Simulation summary

[PET-MAD-S 1.6 (machine-learned potential)] ordered Mg0.5Zn0.5O (R-3m): bulk elastic modulus = 170 GPa
[PBEsol] GaZn3Ni3As (Amm2): formation energy from the elements = -0.12 eV atom⁻¹
[r2SCAN+rVV10] WSe2 (P6_3/mmc), lattice fixed to that of WS2: bulk elastic modulus = 112 GPa; vs experimental value: unstrained WSe2 (P63/mmc): bulk modulus = 72 GPa
[PBE] ordered Ge1.5Si1.5N4 (Pm), ε_biax = +1% in the (100) plane: longest center-to-vertex distance in the Ge coordination polyhedron = 1.886 Å, strain perpendicular to the (100) plane = -0.782 %
[HSE06] CrZrHf2N4 (Pmm2): computed band gap Eg = 0.00 eV
[RPBE+D3] InAlAs2 (Pmn21): volume per atom = 26.0 A^3/atom
[PBEsol] In2ZnSe4 (I-4), ε_biax = -1% in the (001) plane: energy relative to the unstrained structure = 0.894 meV per atom, average of the two in-plane principal stresses (tension taken as positive) = -0.535 GPa
[PBEsol] orthorhombic NbPO5 (Pnma), -2% uniaxial strain along [100]: volume per atom = 14.5 A^3/atom; vs experimental value: unstrained NbPO5 (Pnma): volume = 14.25 Å³/atom (diffraction)